DFT results

1. B2 RuAl (Pm-3m): PBEsol lattice constant a 2.976 angstrom, theoretical density 8.065 g/cc, mean nearest-neighbor separation 2.578 angstrom, mean nearest-neighbour (NN) distance of aluminum for a coordination number of 8 2.578 angstrom; vs lab value: a = 2.992 Å (diffraction), density 7.95 g/cm³ (B2)
2. anti-La2O3-type Mg₃Sb₂: PBEsol lattice constant a 4.557 angstrom, length of lattice vector c 7.177 angstrom, theoretical density 4.071 g/cc, mean nearest-neighbor separation 2.877 angstrom; vs lab value: a = 4.58 Å (α, hP5), density 4.09 g/cm³
3. α-Ga: PBEsol lattice constant a 4.476 angstrom, lattice parameter b 7.593 angstrom, length of lattice vector c 4.486 angstrom, theoretical density 6.074 g/cc, mean nearest-neighbor separation 2.483 angstrom, minimum first-shell distance around Ga 2.483 angstrom; vs lab value: a = 4.52 Å (A11, 293 K, on the paper's own axes), density 5.91 g/cm³ (face-centred orthorhombic, 293 K)
4. Cr (Im3̄m, #229): PBEsol lattice constant a 2.812 angstrom, theoretical density 7.763 g/cc, mean nearest-neighbor separation 2.436 angstrom, mean nearest-neighbour (NN) distance of chromium for a coordination number of 8 2.436 angstrom; vs lab value: a = 2.884 Å (293 K), density 7.2 g/cm³ (bcc)